Calculated properties

* ordered Sn0.5Ge0.25Si0.25O2 (R3m, no. 160): PBEsol conduction-band effective mass 0.37 m_e
* WC-type niobium nitride (P-6m2, no. 187), under 12 GPa: PET-OMat-S (machine-learned potential) lowest ω_opt(Γ) (< 0 if imaginary) 552.3 cm⁻¹
* In5AlP6 (indium aluminum phosphide) (Cm, no. 8): BLYP calculated minimum direct energy gap 0.389 eV
* PbSnSe3 (lead tin selenide), sheet: rev-vdW-DF2 density of states within about 0.2 eV of the Fermi energy 0.370 states/eV per atom
* ordered CsSn2Cl2.5Br2.5 (Cm, no. 8): PBEsol (remark: doubtful) directional harmonic mean hole mass ⟨1/m_h*⟩⁻¹ 3.735 m_e
* Pb2BiTaO6 (lead bismuth tantalum oxide) (P4/mmm, no. 123): r2SCAN (remark: doubtful: it includes the strain energy of another functional's geometry) E_f -1.67 eV per atom
* Sn4SSeTe2 (Pm), +1.6% biaxial strain in the (001) plane: LDA E(ε) − E(0) 2.338 meV per atom, mean in-plane stress σ_∥ (positive = tensile) 0.904 GPa
* manganese sulfide (Fm-3m, no. 225): PBEsol density of states within about 0.2 eV of the Fermi energy 0.713 states/eV per atom, ⟨v_F⟩ 5.903 10⁵ m/s, spin polarisation of the electronic states near the Fermi level -26.58 %, highest spin moment of any atom 3.481 μB [measured: MnS (α, Fm-3m): ordered moment = 5 μB (for Mn, low temperature, neutron diffraction)]
* lanthanum lutetium oxide (P3m1, no. 156): PBE (remark: doubtful: the cell is unstable against strain in DFT) single-crystal elastic constant C11 205.4 GPa, single-crystal elastic constant C12 141.2 GPa, single-crystal elastic constant C13 77.23 GPa, single-crystal elastic constant C33 141.6 GPa, single-crystal elastic constant C44 62.25 GPa
* β-lead fluoride, under biaxial strain of +1.2% in the (001) plane: PBEsol directional harmonic mean hole mass ⟨1/m_h*⟩⁻¹ 3.760 m_e, E(ε) − E(0) 1.444 meV per atom, mean in-plane stress σ_∥ (positive = tensile) 1.415 GPa
* ordered Zr0.5Ti0.5O2 (Pmma, no. 51): AM05 calculated E_gap 2.05 eV [measured: Zr0.5Ti0.5O2 (alloy, Pbcn): band gap = 3.65 eV (diffuse reflectance at room temperature)]
* TiTa4VC4 (titanium tantalum vanadium carbide) (C2/m, no. 12), +2% biaxial (001) strain at constant perpendicular cell length: PBEsol avg. NN distance r_NN 2.150 angstrom, minimum first-shell distance around Ti 2.181 angstrom, longest Ti–X distance (X = first-shell neighbor) 2.206 angstrom
* ordered Mg0.5Cd0.5Te (I-42d, no. 122): PBEsol atomic volume 33.7 Å3/atom
* In2Ga3P5 (R3m), at 6 GPa: PET-OMAD-S (machine-learned potential) (remark: without LO-TO splitting) highest optical phonon frequency at Γ 399 cm⁻¹
* OsIrS4 (osmium iridium sulfide) (P2/m, no. 10): rVV10 a 5.023 angstrom, length of lattice vector b 3.532 angstrom, lattice parameter c 6.199 angstrom, density 7.711 g/cm3, avg. NN distance r_NN 2.400 angstrom, lattice parameter β (conventional cell) 90.13 °
* hexagonal boron nitride, under 1.5 GPa: r2SCAN+rVV10 (remark: doubtful) directional harmonic mean hole mass ⟨1/m_h*⟩⁻¹ 0.952 m_e
* Co-Al-Pb compound Co2AlPb2 (P-3m1, no. 164), under biaxial strain of +1% in the (0001) plane: LDA density of states within about 0.2 eV of the Fermi energy 0.847 states/eV per atom, E(ε) − E(0) 1.389 meV per atom, mean in-plane stress σ_∥ (positive = tensile) 1.506 GPa
* GaBC (P-6m2): PBE density of states within about 0.2 eV of the Fermi energy 0.270 states/eV per atom, ⟨v_F⟩ 7.370 10⁵ m/s
* BaSb2Te4, sheet: vdW-DF ionisation energy 5.53 eV
* scandium aluminate (I4/mcm, no. 140): SCAN (remark: doubtful: it includes the strain energy of another functional's geometry) E_f -3.48 eV per atom
* ordered ScGa0.5Al0.5S3 (R3, no. 146), +2% [0001] uniaxial strain: GW (G0W0 from PBE) calculated E_gap 2.66 eV
* ordered PtSi0.25Ge0.75 (Pm, no. 6): r2SCAN density of states within about 0.2 eV of the Fermi energy 0.225 states/eV per atom
* NaLaZr2O6 (sodium lanthanum zirconium oxide) (P4/mmm, no. 123), lattice fixed to that of NaLaTi2O6: r2SCAN (remark: doubtful) directional harmonic mean hole mass ⟨1/m_h*⟩⁻¹ 0.752 m_e
* Ge7C (P3m1): revTPSS density of states within about 0.2 eV of the Fermi energy 0.079 states/eV per atom